{"compound": "Sr2HfPbO6", "space_group": "P4/mmm, No. 123", "method": "MACE-MPA-0 (machine-learned potential)", "lowest optical phonon at the zone centre (negative if imaginary) [cm⁻¹]": -171.0}
{"compound": "Sn2GeZnO4", "system": "freestanding sheet", "method": "DFT (PBEsol)", "lowest optical phonon at the zone centre (negative if imaginary) [cm⁻¹]": -111.1}
{"compound": "V2SiN2S2", "space_group": "P-6m2, No. 187", "system": "-2.4% biaxial strain parallel to (0001), zero out-of-plane strain", "method": "MACE-MPA-0 (machine-learned potential)", "lowest optical phonon at the zone centre (negative if imaginary) [cm⁻¹]": 54.04}
{"compound": "BaTiO3", "space_group": "Amm2, No. 38", "system": "+2% biaxial strain parallel to (010), zero out-of-plane strain", "method": "DFT (PBEsol)", "lowest optical phonon at the zone centre (negative if imaginary) [cm⁻¹]": -191.6, "mean electronic relative permittivity": 5.781, "long-wavelength refractive index (mean over directions)": 2.404, "observed": "unstrained BaTiO3 (orthorhombic, Amm2): refractive index = 2.395 (at 589 nm, least principal value); unstrained BaTiO3 (tetragonal perovskite, P4mm): electronic permittivity = 5.3 (single crystal, ellipsometry)"}
{"compound": "NbW", "space_group": "Cmmm, No. 65", "system": "under 9 GPa", "method": "PET-OMat-S (machine-learned potential)", "lowest optical phonon at the zone centre (negative if imaginary) [cm⁻¹]": 159.3}
{"compound": "D022 TaAl3", "space_group": "I4/mmm, No. 139", "system": "+2% uniaxial deformation along [110]", "method": "EAM (force field)", "lowest optical phonon at the zone centre (negative if imaginary) [cm⁻¹]": 116.8}
{"compound": "cubic diamond (C)", "system": "(001) biaxial strain, ε = +1.5%", "method": "GFN1-xTB (tight binding)", "lowest optical phonon at the zone centre (negative if imaginary) [cm⁻¹]": 1288}
{"compound": "Pb2ZrSnO6", "space_group": "P4mm", "method": "DFT (PBEsol)", "lowest optical phonon at the zone centre (negative if imaginary) [cm⁻¹]": -77.38, "mean electronic relative permittivity": 6.083, "long-wavelength refractive index (mean over directions)": 2.466, "birefringence (extraordinary less ordinary index)": -0.086}
{"compound": "ScGaN2", "space_group": "R-3m, No. 166", "system": "+1% biaxial strain parallel to (10-10), zero out-of-plane strain", "method": "DFT (PBE)", "lowest optical phonon at the zone centre (negative if imaginary) [cm⁻¹]": 109.8, "mean electronic relative permittivity": 9.215, "long-wavelength refractive index (mean over directions)": 3.036}
{"compound": "HfNb3CN3", "space_group": "Amm2, No. 38", "method": "PET-OMat-S (machine-learned potential)", "lowest optical phonon at the zone centre (negative if imaginary) [cm⁻¹]": 120.6}
{"compound": "hcp Li", "space_group": "P63/mmc", "system": "+3.6% biaxial strain in the (11-20) plane, other dimensions held", "method": "MEAM (force field)", "lowest optical phonon at the zone centre (negative if imaginary) [cm⁻¹]": 109.0}
{"compound": "MoSeTe", "space_group": "P-6m2", "system": "-2% biaxial strain in the (0001) plane", "method": "DFT-LDA", "lowest optical phonon at the zone centre (negative if imaginary) [cm⁻¹]": 31.08}
{"compound": "MnFeCo6", "space_group": "P4/mmm, No. 123", "method": "MACE-MPA-0 (machine-learned potential)", "lowest optical phonon at the zone centre (negative if imaginary) [cm⁻¹]": 131.6}
{"compound": "TaTiN", "space_group": "P31m, No. 157", "method": "PET-OMAD-S (machine-learned potential)", "lowest optical phonon at the zone centre (negative if imaginary) [cm⁻¹]": 129.8}
{"compound": "WMo3Se8", "space_group": "P-6m2, No. 187", "system": "-1% uniaxial deformation along [1-100]", "method": "PBE+D3(BJ)", "lowest optical phonon at the zone centre (negative if imaginary) [cm⁻¹]": 19.57, "mean electronic relative permittivity": 13.99}
{"compound": "Hf2ZrTiS8", "space_group": "P2/m, No. 10", "method": "r2SCAN+rVV10", "lowest optical phonon at the zone centre (negative if imaginary) [cm⁻¹]": 36.18}